Sb2Se3 in Pnma, ultrathin sheet, 2-layer by PBE+D3(BJ) (remark: doubtful) → mean electron mass 0.19 m_e
TiW2NbSi4 in Pmm2, neutral Ti antisite on the W site (Ti_W) (next to 4 Nb, 6 Si and 2 W), 32-atom cell, μi = μi(pure element) by r2SCAN → defect formation energy -1.38 eV
PbTi2SnO6 in P4mm, substitutional F impurity at the O site (F_O) (1-fold site), x_F = 16.7% by r2SCAN → lattice constant a 5.570 Å, lattice constant c 4.280 Å, mean distance from the doped site to its nearest neighbour 2.049 Å
Ti2CrN3 in I4/mmm, (110) surface, 8.4 Å thick by PET-OMat-S (machine-learned potential) → surface energy 0.94 J/m2
NbSSe, ultrathin sheet, in-plane strain εxx = εyy = +1% by r2SCAN (remark: doubtful) → density of states within about 0.4 eV of the Fermi level 0.691 states/eV per atom
Mg2Zn in C2/c, (110) surface, 8.6 Å thick by WC → density of states within about 0.2 eV of the Fermi level 0.477 states/eV per atom
beta-Lu2Si2O7, (110) surface, 5.3 Å thick by PBEsol → calculated band gap 3.54 eV; vs experiment: bulk Lu2Si2O7 (C2/m): optical gap 7.15 eV (10 K, exciton peak in synchrotron VUV luminescence excitation)
Co2Pd in P-3m1, (11-20) surface, 5.3 Å thick by PBE → net moment 1.32 μB/atom